First-principles data

- SbTiZn$_{5}$ (P4/mmm, tetragonal): WC calculated band gap 0.00 eV
- WCu4 (R-3m): HISS calculated band gap 0.00 eV
- Ti2MoPt (P4/mmm): DFT-HSE06 calculated band gap 0.00 eV
- Br$_{2}$Fr$_{2}$IK (C2/m, monoclinic): r2SCAN+D3(BJ) calculated band gap 4.24 eV
- AgAsMgS$_{4}$ (I$\bar{4}$, tetragonal): DFT-HSE06 calculated band gap 2.75 eV
- BaSe3 (P4/mbm): PBE0 calculated band gap 2.30 eV [observed: BaSe3 (P-421m): band gap 1.6 eV (powder, optical absorption edge)]
- CuPtTiZn (I$\bar{4}$m2, tetragonal): DFT-r2SCAN calculated band gap 0.00 eV
- Fe$_{2}$W (Fd$\bar{3}$m, cubic): DFT-HSE06 calculated band gap 0.00 eV
- Cr$_{2}$Zn (I4/mmm, tetragonal): mBEEF (remark: not the ground state; doubtful) calculated band gap 0.00 eV
- Rb2TeS2 (Cmc21), +1% biaxial strain in the (001) plane: TASK calculated band gap 1.88 eV
- CSn$_{3}$ (Imm2, orthorhombic): DFT-r2SCAN calculated band gap 0.00 eV
- BPS$_{4}$ (I222, orthorhombic): GW (G0W0 from r2SCAN) calculated band gap 3.82 eV [observed: BPS4 (alloy, Ibam): band gap 3.3 eV (UV-vis-NIR spectroscopy)]
- Cl$_{4}$Cs$_{2}$RbTl (I4/mmm, tetragonal), [001] axis strained uniaxially by -2%: r2SCAN0 calculated band gap 5.92 eV
- beta-Be$_{3}$N$_{2}$: RS-DDH calculated band gap 5.22 eV [observed: Be3N2 (Ia-3): band gap 3.8 eV (film, ellipsometry)]
- WMoSe4 (Cm): PBEsol+DMFT calculated band gap 0.95 eV [observed: Mo0.5W0.5Se2 (monolayer, P63/mmc): optical gap 1.57 eV (monolayer, 300 K, photoluminescence)]
- As$_{2}$BaTi (P6$_{3}$/mmc, hexagonal), +3.6% equibiaxial strain in (0001): DFT-HSE06 calculated band gap 0.00 eV